Calculated properties

At the PET-MAD-S 1.6 (machine-learned potential) level, CdZn3Te4 in P-4m2 shows a volume per atom of 30.1 Å³ per atom.
At the r2SCAN meta-GGA level, K2O in Pnma, orthorhombic (remark: doubtful: two programs disagree under PBEsol) shows a c of 8.117 angstrom.
At the HSE06+D3(BJ) level, TiHf2O6 in P-3m1, trigonal (remark: without LO-TO splitting) shows a highest-frequency Γ mode without LO–TO splitting of 601 cm⁻¹.
At the r2SCAN meta-GGA level, Ca2Pd3Sb in R-3m shows a bulk resistivity at room temperature of 16.5 μΩ-cm.
According to DFT (PBEsol), Zn3BeTe4 in P-43m, cubic has a lowest zone-center optical phonon frequency (negative if imaginary) of 59.35 cm⁻¹, a one-third of the trace of the high-frequency dielectric tensor of 8.592, a directionally averaged long-wavelength refractive index of 2.931 and a Δn (ne − no) of 0.000.
At the DFT (PBEsol) level, GaZn2La3 in P4/mmm, tetragonal shows a lowest zone-center optical phonon frequency (negative if imaginary) of 62.80 cm⁻¹.
At the r2SCAN meta-GGA level, ordered GaP0.25Sb0.75 in Cmmm, orthorhombic shows a volume per atom of 21.9 Å³ per atom.
According to r2SCAN meta-GGA, InZn2LaMg in I-4m2, tetragonal has an ab-plane electron-phonon resistivity at 300 K of 21.83 μΩ-cm, a phonon resistivity ρph parallel to c at T = 300 K of 22.28 μΩ-cm, a dimensionless electron–phonon coupling λel-ph of 0.363 and a conduction-electron mean free path at 300 K of 8.005 nm.
According to EV93, NiSiS3 in C2/m, monoclinic has an effective mass of electrons of 0.84 m_0.
According to DFT (PBEsol), CaLa2Ru in R-3m (remark: without LO-TO splitting) has a highest-frequency Γ mode without LO–TO splitting of 137 cm⁻¹.
At the HSE06 hybrid DFT level, rock-salt MgSe (remark: doubtful: it includes the strain energy of another functional's geometry) shows a formation enthalpy of -1.40 eV/atom. As measured, it has a formation enthalpy of -293 kJ/mol (powder, tabulated experimental enthalpy).
At the GW (G0W0 from r2SCAN) level, Al5GaPAs5 in P3m1, trigonal (under biaxial strain of -2.4% in the (0001) plane) shows a calculated smallest valence-to-conduction band gap at the same k-point of 2.675 eV.
According to r2SCAN meta-GGA, ordered Sc0.5In0.25Al0.25N in C2/m, monoclinic (uniaxial strain ε = -2.4% along [100]) (remark: without LO-TO splitting) has a highest-frequency Γ mode without LO–TO splitting of 676 cm⁻¹.
According to HSE06 hybrid DFT, Al6BAs7 in R3m (on the lattice of Al6BP7) has a calculated smallest valence-to-conduction band gap at the same k-point of 1.371 eV.
At the r2SCAN meta-GGA level, GaIn2Sc3N6 in Amm2, orthorhombic shows an effective mass of electrons of 0.39 m_0.
According to optB88-vdW, AlB2-type HfB2 in P6/mmm has a volume per atom of 9.9 Å³ per atom. Experimentally, it has a volume of 9.90 Å³/atom (diffraction).
At the DFT (PBEsol) level, Ag2InAu in P4mm, tetragonal (constrained to the AuInSn2 lattice) (remark: doubtful) shows an average Fermi velocity of 8.035 10⁵ m/s.
According to EAM (force field), AlPdMg4 in I422, tetragonal has an elastic tensor component C44 of 26.74 GPa and a ν_VRH of 0.429.
At the DFT (PBEsol) level, Lu2VAsO8 in I-4m2 shows an effective mass of electrons of 2.13 m_0.
At the DFT (PBEsol) level, ordered MgIn0.5Ga0.5 in P4/mmm, tetragonal (remark: doubtful) shows an average Fermi velocity of 10.50 10⁵ m/s.
At the HSE06 hybrid DFT level, Ba2RuTlO6 in Fm-3m (remark: not the ground state) shows a magnetic moment per atom of 0.30 μB/atom.
At the HSE06+BSE level, CaO in F-43m, cubic shows a RI at 589 nm (incl. excitons) of 1.894. When CaO (lime, Fm-3m) is measured, the refractive index is 1.838 (at 589 nm).
At the PET-MAD-S 1.6 (machine-learned potential) level, AlAg2Pd2 in I4/mmm, tetragonal shows a lowest zone-center optical phonon frequency (negative if imaginary) of 82.79 cm⁻¹.
According to DFT (PBEsol), Zn2PtY3 in P-3m1, trigonal has a formation enthalpy of -0.65 eV/atom.
According to r2SCAN+rVV10, TaAuO3 in R-3c, rhombohedral (constrained to the AgTaO3 lattice) has a calculated smallest valence-to-conduction band gap at the same k-point of 1.484 eV.
According to r2SCAN meta-GGA, Ru2ScSrGe2 in P4mm, tetragonal has a formation enthalpy of -0.60 eV/atom.
According to r2SCAN meta-GGA, V5Si in R-3m, rhombohedral has a Hill-averaged shear modulus GH of 79.68 GPa, a VRH Young's modulus of 209.9 GPa, a ν_VRH of 0.317, a vL (polycrystal) of 7.111 km s⁻¹, a transverse acoustic velocity vT in polycrystalline form of 3.679 km s⁻¹ and a θD from elastic constants of 517.6 K.
According to LAK, InRh4HfMg2 in P4/mmm, tetragonal has a formation enthalpy of -0.79 eV/atom.
At the rVV10 level, ordered In0.25Ga0.75Se0.875S0.125 in P3m1, trigonal shows a formation enthalpy of -0.54 eV/atom.
At the DD-RSH-CAM level, CdLiRbO2 in P3m1, trigonal shows a calculated smallest valence-to-conduction band gap at the same k-point of 3.859 eV.
According to rVV10, ordered CaGa0.5Al0.5 in R3m, rhombohedral (remark: doubtful: differences from other cells or methods may come from unequal k-meshes, smearings or other settings; without LO-TO splitting) has a highest-frequency Γ mode without LO–TO splitting of 318 cm⁻¹.
According to revTPSS, PbTe in P6_3/mmc, hexagonal (under biaxial strain of +2.4% in the (11-20) plane) (remark: doubtful: the gap is so narrow that the bands may be crossed or inverted) has a calculated smallest valence-to-conduction band gap at the same k-point of 0.346 eV. Experimentally, unstrained PbTe (rocksalt, Fm-3m) has a smallest direct gap of 0.32 eV (300 K).